Computed values

We ran DFT (PBEsol) on trigonal AgCl₆Li₅ (P3̄m1) (-1.5% uniaxial strain along [1-100]) and found that its calculated band-gap energy is 3.24 eV.
When trigonal MoO₉W₂ (P3̄m1) is calculated with PBEsol+U, the calculated band-gap energy is 0.38 eV.
We ran HSEsol on LaGaO3 (Imma) and found that its calculated band-gap energy is 5.16 eV. In experiments on LaGaO3 (Pnma), the band gap is 4.4 eV.
When rutile HfO2 (P42/mnm) is calculated with PBE0@PBE, the calculated band-gap energy is 6.67 eV. In the lab, HfO2 (phase not stated) shows a band gap of 5.68 eV (approximate value).
We ran revTPSS on TiPtS4 (P2/m) and found that its calculated band-gap energy is 0.25 eV.
We ran DFT (PBEsol) on monoclinic Al₂N₄ScY (P2/m) and found that its calculated band-gap energy is 0.54 eV.
We ran DFT (PBEsol) on alpha-GeTe (R3m) and found that its calculated band-gap energy is 0.37 eV. Experiment gives it an optical gap of 0.8 eV (crystalline, approximate absorption edge, probably Burstein-shifted above the true gap).
We ran HSE03 on wurtzite-derived BeN₂Si and found that its calculated band-gap energy is 6.23 eV.
When trigonal ordered AlAs₀.₅Sb₀.₅ (P3m1) is calculated with HSE06 hybrid DFT, the calculated band-gap energy is 0.82 eV.
When orthorhombic HgS (Cmcm) (on the lattice of PbS) is calculated with vdW-DF2, the calculated band-gap energy is 0.00 eV. Experiment gives unstrained HgS (α (trigonal)) a band gap of 2.0 eV.
We ran PBE0@PBE on orthorhombic O₄SnTe (Cmmm) and found that its calculated band-gap energy is 2.12 eV.
We ran GW (G₀W₀@PBE) on trigonal AlLaTe₃ (P3m1) and found that its calculated band-gap energy is 1.03 eV.
We ran PBE+D3(BJ) on β-HNaO₄S and found that its calculated band-gap energy is 5.92 eV.
When ZrTa5C6 (C2/m) is calculated with DFT (PBE), the calculated band-gap energy is 0.00 eV.
When tetragonal Ba₂CaS₆W (I4/m) (-2% biaxial strain in the (001) plane) is calculated with GLLB-SC, the calculated band-gap energy is 0.85 eV.
When a sheet of CoIrCl6 (+2.25% biaxial strain in its plane) is calculated with DFT (PBE), the calculated band-gap energy is 0.92 eV.